First-principles data

| Compound | Space group | Case | Theory | Remark | Result | experiment |
|---|---|---|---|---|---|---|
| Li2SrSe2 | P-3m1 | neutral point defect V_Se, calculated in a cell of 30 atoms | PBEsol0 | doubtful | computed widest DOS gap near the Fermi level EF 2.062 eV | - |
| Cd2ZnS2Se | Cm | neutral point defect V_S (next to 4 Cd), calculated in a cell of 24 atoms | WC | - | computed widest DOS gap near the Fermi level EF 1.254 eV; computed gap between the highest occupied and lowest unoccupied levels 1.254 eV | - |
| YAlCO | P6_3mc | neutral point defect V_O, calculated in a cell of 32 atoms | HSE06 | - | computed widest DOS gap near the Fermi level EF 1.334 eV; computed gap between the highest occupied and lowest unoccupied levels 1.334 eV | - |
| hexagonal tungsten(VI) oxide | P6/mmm | point defect Pt_W, x_Pt = 11.1% | r2SCAN | - | computed widest DOS gap near the Fermi level EF 0.498 eV; computed gap between the highest occupied and lowest unoccupied levels 0.000 eV | WO3 (hexagonal, P6/mmm): band gap 2.74 eV (nanostructure, UV-vis diffuse reflectance) |
| In5GaP4As2 | P3m1 | neutral point defect O_i, calculated in a cell of 36 atoms | HSE06 | - | computed widest DOS gap near the Fermi level EF 1.150 eV; computed gap between the highest occupied and lowest unoccupied levels 1.150 eV | - |
| wolframite-type magnesium tungsten oxide | P2/c | point defect Se_O (next to 1 W), 1 out of 16 | PBEsol | - | computed widest DOS gap near the Fermi level EF 1.892 eV; computed gap between the highest occupied and lowest unoccupied levels 1.892 eV | MgWO4 (P2/c): optical gap 4.17 eV (at an unstated temperature, by ultraviolet–visible spectroscopy, on a sample made by solid-state reaction) |
| Sr2SnO4 | Cmce | Rh substituting for Sn, 1 in 4 | LDA | doubtful | computed widest DOS gap near the Fermi level EF 1.684 eV | undoped Sr2SnO4 (Cmce): optical gap 4.6 eV (roughly, at an unstated temperature, by optical absorption) |
| InGa5P5As | Cm | point defect Sn_P (site 5 of 5), 1 out of 15 | HSE06 | - | computed widest DOS gap near the Fermi level EF 0.490 eV; computed gap between the highest occupied and lowest unoccupied levels 0.000 eV | - |
| As2SSe2 | C2/m | point defect Si_As (6-fold site), 1 out of 12 | r2SCAN+D3(BJ) | - | computed widest DOS gap near the Fermi level EF 0.658 eV; computed gap between the highest occupied and lowest unoccupied levels 0.000 eV | undoped As2SSe2 (amorphous): optical gap 1.62 eV (298 K, glass; edge at 15% transmission, 0.178 cm thick (absorption about 8 cm-1), optical transmission) |
| LaFI2 | - | point defect Ba_La in a sheet, 1 out of 9 | PBEsol | - | computed widest DOS gap near the Fermi level EF 2.605 eV; computed gap between the highest occupied and lowest unoccupied levels 0.000 eV | - |
| NbW4S5Se5 | - | Bi substituting for Se (site 1 of 5) in a sheet, 1 in 10 | r2SCAN+SOC | - | computed widest DOS gap near the Fermi level EF 1.196 eV; computed gap between the highest occupied and lowest unoccupied levels 0.000 eV | - |
| Cd3Zn4SSe6 | Cm | - | HSE06 | - | computed widest DOS gap near the Fermi level EF 1.892 eV; computed gap between the highest occupied and lowest unoccupied levels 1.892 eV | - |
| Rb2PdCl4F2 | C2/m | point defect Cu_Pd, 1 out of 4 | HSE06 | - | computed widest DOS gap near the Fermi level EF 0.960 eV; computed gap between the highest occupied and lowest unoccupied levels 0.620 eV; cell spin magnetic moment 1 μ_B; maximum local spin moment 0.666 μ_B | - |
| 4H-SiC | P63mc | - | SCAN | - | computed widest DOS gap near the Fermi level EF 2.590 eV; computed gap between the highest occupied and lowest unoccupied levels 2.590 eV | band gap 3.2 eV (4H, scanning tunnelling spectroscopy) |
| SnO2 | P1 | N substituting for O (site 6 of 8), 12.5% N | WC | - | computed widest DOS gap near the Fermi level EF 1.027 eV; computed gap between the highest occupied and lowest unoccupied levels 1.027 eV | undoped SnO2 (rutile, P42/mnm): band gap 3.5 eV |
| SrWO4 | C2/c | Bi substituting for W, 1 in 4 | r2SCAN | - | computed widest DOS gap near the Fermi level EF 2.503 eV; computed gap between the highest occupied and lowest unoccupied levels 0.000 eV | - |
| Cd2SnBr6 | C2/m | neutral Sn-on-Cd antisite, 36-atom cell | revPBE0 | - | computed widest DOS gap near the Fermi level EF 4.000 eV; computed gap between the highest occupied and lowest unoccupied levels 4.000 eV | - |
| InGaAlAs3 | C2 | point defect Sn_As (next to 1 Al, 1 Ga and 2 In), 1 out of 18 | HSE06 | - | computed widest DOS gap near the Fermi level EF 0.543 eV; computed gap between the highest occupied and lowest unoccupied levels 0.000 eV | - |
| Zn14MgSi13O42 | R3 | - | r2SCAN+D3(BJ) | - | computed widest DOS gap near the Fermi level EF 4.423 eV; computed gap between the highest occupied and lowest unoccupied levels 0.000 eV | - |
| MgCd3SeTe3 | R3m | neutral point defect Se_Te (site 1 of 3), calculated in a cell of 32 atoms | GW (G₀W₀@r2SCAN) | - | computed widest DOS gap near the Fermi level EF 1.583 eV; computed gap between the highest occupied and lowest unoccupied levels 1.583 eV | - |
| aluminum oxide | Cm | - | evGW0@r2SCAN | - | computed widest DOS gap near the Fermi level EF 7.647 eV; computed gap between the highest occupied and lowest unoccupied levels 7.647 eV | Al2O3 (α, R-3c): band gap 8.8 eV (direct) |
| MgZn5S3Te3 | P3m1 | - | M06-HF | - | computed widest DOS gap near the Fermi level EF 6.310 eV; computed gap between the highest occupied and lowest unoccupied levels 6.310 eV | - |
| Na2YbCdSb2 | Pmc2_1 | - | r2SCAN | 4f levels left out | computed widest DOS gap near the Fermi level EF 0.804 eV; computed gap between the highest occupied and lowest unoccupied levels 0.804 eV | - |
| Sc13Cu11B2O26 | P1 | dopants on nearby sites | HSE06 | - | computed widest DOS gap near the Fermi level EF 1.416 eV; computed gap between the highest occupied and lowest unoccupied levels 1.398 eV | - |